First-principles data

rhombohedral ordered Ge0.5Si5.5C (R3m, rhombohedral), under uniaxial strain of -2.4% in the [0001] direction | hybrid DFT (HSE06) | volume: 17.1 Å³ per atom
HfMoGe (Pnma), +4.5% biaxial strain in the (100) plane, other dimensions held | r²SCAN+SOC | density of states within about 0.4 eV of the Fermi level: 0.459 states/eV per atom
orthorhombic NaTl3Br4 (Cmmm, orthorhombic), under uniaxial strain of +1% in the [010] direction | DFT (r2SCAN) | calculated band gap: 2.42 eV
rhombohedral SrMg2P2O8 (R-3, rhombohedral), using the BaMg2P2O8 cell parameters | DFT (r2SCAN) | lowest optical phonon at the zone centre (negative if imaginary): 37.15 cm⁻¹ | mean electronic relative permittivity: 2.644 | long-wavelength refractive index (mean over directions): 1.626 | birefringence (extraordinary less ordinary index): 0.000
LuRu2Ga2B (P4/mmm) | DFT-LDA | density of states within about 0.2 eV of the Fermi level: 0.306 states/eV per atom
cubic Ti6Al2O (Fm-3m, cubic) | DFT (r2SCAN) | energy of formation: -0.92 eV per atom
trigonal Ga6N2P3As (P3m1, trigonal), +1% isotropic strain within the (0001) plane | DFT (r2SCAN) | lattice constant a: 3.700 Å | lattice constant c: 18.06 Å | density: 4.764 g/cm³ | mean distance to the nearest neighbour: 2.173 Å | shortest distance from N to its first shell of neighbours: 1.943 Å | longest distance from N to its first shell of neighbours: 2.199 Å
KNaS (Pnma) | DFT (r2SCAN) | energy of formation: -1.04 eV per atom
cubic AuBiIn (F-43m, cubic) | BEEF-vdW | energy of formation: -0.03 eV per atom
wurtzite InP (P63mc), -0.8% biaxial strain in the (11-20) plane | DFT (r2SCAN) | lattice constant a: 4.149 Å | lattice constant c: 6.789 Å | density: 4.751 g/cm³ | mean distance to the nearest neighbour: 2.544 Å | shortest distance from P to its first shell of neighbours: 2.544 Å | longest distance from P to its first shell of neighbours: 2.550 Å [lab value: InP (P63mc): a = 4.142, c = 6.801 Å (nanostructure, X-ray diffraction); unstrained InP (F-43m): density = 4.79 g/cm³ (theoretical density)]
rhombohedral SrCu4P2 (R-3m, rhombohedral) | DFT (r2SCAN) (remark: without LO-TO splitting) | top optical phonon: 297 cm⁻¹
rhombohedral aluminium nitride (AlN) (R3m, rhombohedral), uniaxially strained by +1.6% along [0001], zero transverse strain | DSH | calculated band gap: 6.26 eV [lab value: unstrained AlN (wurtzite, P63mc): band gap = 6.2 eV (300 K, direct)]